At the r2SCAN level, SrZnRhSn2 in P4/nmm shows a volume of 23.3 A^3/atom.

At the r2SCAN level, cadmium metastannate in P2₁/m, #11 shows a volume of 15.0 A^3/atom.

According to optB86b-vdW, AuHf₃N in Pm3̄m, #221 has a volume of 16.8 A^3/atom.

At the PBEsol level, Ba2SO in P-4m2 shows a volume of 32.5 A^3/atom.

At the PET-OMAD-S (machine-learned potential) level, In₅N₂PAs₂ in R3m, #160 shows a volume of 22.1 A^3/atom.

At the HSE06 level, Ag₂ClBr in Fmm2, #42 shows a volume of 32.9 A^3/atom.

At the r2SCAN level, Cu₂YAs₂ in P3̄m1, #164 shows a volume of 18.6 A^3/atom.

According to PET-OMat-S (machine-learned potential), Co₈FeWVTi in Cm, #8 has a volume of 11.4 A^3/atom.

According to r2SCAN, Ga₂SiTe in I4̄2d, #122 has a volume of 25.8 A^3/atom.

According to r²SCANh, SnCaSe₂ in P4/mmm, #123 has a volume of 26.8 A^3/atom.

At the HSE06 level, AgHS in Ama2, #40 (remark: doubtful: it relaxed to a cell whose proportions differ from the given one's by over 8%) shows a volume of 18.6 A^3/atom.

At the PBEsol level, white tin (tin) shows a volume of 26.9 A^3/atom. In the lab, it shows a volume of 27.05 Å³/atom (diffraction).

At the PBEsol level, Zn₃S₂Te in P3m1, #156 shows a volume of 22.0 A^3/atom.

According to PBEsol, AuInSn in C2/m has a volume of 24.1 A^3/atom.

According to PBEsol, Ru₃Ba₂O₁₀ in C2/m, #12 has a volume of 13.8 A^3/atom.

According to r²SCAN+SOC, Ag₂RhMg₆ in P3̄m1, #164 has a volume of 18.3 A^3/atom.